rhombohedral TaNaO3 [No. 161] by SevenNet-0 (machine-learned potential) → formation energy -2.7 eV/atom [lab value: TaNaO3 (orthorhombic perovskite, Pnma): formation enthalpy = -1378 kJ/mol (powder, 298 K, oxide melt solution calorimetry with thermochemical cycle)]
TiCo2Al [P4/mmm] by DFT-PBE → formation energy -0.5 eV/atom [lab value: TiCo2Al (Fm-3m): formation enthalpy = -0.57 eV/atom (powder, 298 K, high-temperature direct synthesis calorimetry)]